Computed values

| Crystal | Symmetry | Case | experiment | Functional | Volume [Å³ per atom] |
|---|---|---|---|---|---|
| Al10Ge2O19 | Cmc21 | - | - | r2SCAN | 11.2 |
| tetragonal Ta₂Se | #129 | - | volume = 18.67 Å³/atom (diffraction) | r2SCAN+rVV10 | 18.9 |
| triclinic LiNd(SO₄)₂ | #2 | - | - | r2SCAN | 12.5 |
| orthorhombic CuCd₂GaS₄ | #31 | - | - | r2SCAN | 21.8 |
| rhombohedral ordered Ga₀.₅Al₀.₅P | #160 | - | - | r2SCAN+rVV10 | 20.3 |
| monoclinic NaZr₄Te₂Se₆ | #12 | - | - | r2SCAN | 29.2 |
| monoclinic Sc₄SbS₃ | #12 | - | - | r2SCAN+rVV10 | 19.3 |
| orthorhombic Co₇O₂(AsO₆)(AsO₄) | #74 | - | - | r2SCAN+U | 10.7 |
| monoclinic BaMo₃O₁₀ | #14 | - | - | HSE06 | 14.2 |
| hexagonal Cr₄₇C₄₈Se | #189 | non-spin-polarized | - | r2SCAN | 8.2 |
| Ba2VO(PO4)2 | C2/c | - | Ba2VO(PO4)2 (C2): volume = 15.30 Å³/atom (diffraction) | r2SCAN+U | 15.3 |
| monoclinic LuTa₃O₉ | #11 | - | - | HSEsol | 11.3 |